DFT results

Calculations on ordered Si0.625Ge0.375 (space group No. 215) (uniaxially strained by -1.5% along [110]) with Tersoff (force field) yield a volume of 20.8 Å³/atom.
Calculations on Bi4 Pb7 Se13 (space group No. 12) with GFN1-xTB (tight binding) yield a volume of 26.1 Å³/atom. Measurements on Bi4 Pb7 Se13 (C2/m) find a volume of 28.43 Å³/atom (100 K, diffraction).
With PET-MAD-S 1.6 (machine-learned potential), we obtain for InTe (space group Pnnm) (remark: doubtful: it relaxed to a cell whose proportions differ from the given one's by over 8%) a volume of 32.8 Å³/atom. In the lab, InTe (Fm-3m) shows a volume of 29.22 Å³/atom (diffraction).
Calculations on LiBeP (space group P4/nmm) (+1.5% biaxial strain in the (001) plane) with DFT-PBEsol yield a volume of 13.2 Å³/atom. Measurements on unstrained LiBeP (P4/nmm) find a volume of 13.15 Å³/atom (diffraction).
With DFT-PBEsol, we obtain for ordered Ga0.5Sc0.5N (space group No. 164) a volume of 10.3 Å³/atom.
With PET-MAD-S 1.6 (machine-learned potential), we obtain for O6 Sr2 Ti1 Zr1 (space group No. 87) (under biaxial strain of -0.75% in the (100) plane) a volume of 12.8 Å³/atom.
Calculations on AuBe5-type LuCu5 (under biaxial strain of +2% in the (001) plane) with DFT-PBEsol yield a volume of 13.9 Å³/atom.
With optB88-vdW, we obtain for ordered Zr0.5Ti0.5Cl3 (space group No. 162) a volume of 24.9 Å³/atom.
Calculations on Ge2 Hf1 O6 Zr1 (space group No. 25) with DFT-PBEsol yield a volume of 13.7 Å³/atom.
With DFT-PBE, we obtain for ordered W0.875Mo0.125 (space group No. 12) a volume of 16.1 Å³/atom.
With DFT (LDA), we obtain for hafnium diselenide (space group No. 225) a volume of 22.1 Å³/atom.
Calculations on Cd1 F1 H1 (space group No. 216) with DFT-PBE yield a volume of 12.9 Å³/atom.
With DFT-PBEsol, we obtain for CdZnCl4 (space group I-4) a volume of 27.8 Å³/atom.
With SevenNet-l3i5+D3(BJ) (machine-learned potential), we obtain for CaZrO3 (space group P3m1) a volume of 12.7 Å³/atom. When CaZrO3 (Pm-3m) is measured, the volume is 12.99 Å³/atom (diffraction).
Calculations on As1 In4 P2 Sb1 (space group No. 25) with PET-OMat-S (machine-learned potential) yield a volume of 29.6 Å³/atom.
With DFT-PBEsol, we obtain for Hf1 O5 W1 (space group No. 6) (under biaxial strain of +3% in the (100) plane) a volume of 14.2 Å³/atom.
With BLYP, we obtain for VCuCl2F (space group C2/m) (at 3 GPa) a volume of 18.1 Å³/atom.
With PET-OMat-S (machine-learned potential), we obtain for Cr3Ga (space group Pm-3n) a volume of 12.1 Å³/atom. In the lab, it shows a volume of 12.58 Å³/atom (diffraction).
With DFT-PBEsol, we obtain for strontium chromium rhenium oxide (space group No. 225) (under biaxial strain of +2.4% in the (110) plane) (remark: doubtful) a volume of 11.8 Å³/atom.
Calculations on LaYAl2O6 (space group R32) (-2.4% biaxial strain in the (0001) plane) with MACE-MPA-0 (machine-learned potential) yield a volume of 10.4 Å³/atom.
With vdW-DF-C09, we obtain for TaWO4 (space group I-4m2) a volume of 11.1 Å³/atom.
Calculations on Ba4 O10 Pt1 Ti2 (space group No. 64) (uniaxially strained by +2% along [010]) with PET-MAD-S 1.6 (machine-learned potential) yield a volume of 15.1 Å³/atom. Experimentally, unstrained Ba4 O10 Pt1 Ti2 (Cmce) has a volume of 14.81 Å³/atom (diffraction).
Calculations on TaNb2CN2 (space group P-6m2) with DFT-PBE yield a volume of 11.1 Å³/atom.
Calculations on Li2 Nb1 O6 Sb1 (space group No. 146) with MACE-MPA-0 (machine-learned potential) yield a volume of 11.8 Å³/atom.